Calculated properties

[DFT-r2SCAN] Ti2TaTl(001) surface (P4/mmm): γ_surf = 1.42 J m-2
[DFT-r2SCAN] Ta2Co3Si (P63/mmc): modulus of rigidity = 135 GPa, E-modulus = 346 GPa
[DFT-HSE06] wolframite-type ScNbO4 (P2/c): calculated direct gap Eg^dir = 5.17 eV, calculated band-gap energy (incl. SOC) = 5.13 eV; vs measured: optical gap 4.8 eV (from a fit with excitons, not a Tauc plot, at room temperature, by diffuse reflectance, on a powder), band gap 4.8 eV (monoclinic wolframite-type, powder, UV-vis diffuse reflectance)
[DFT-r2SCAN] MoMn3Ni12 (Im-3m): ΔHf = -0.15 eV per atom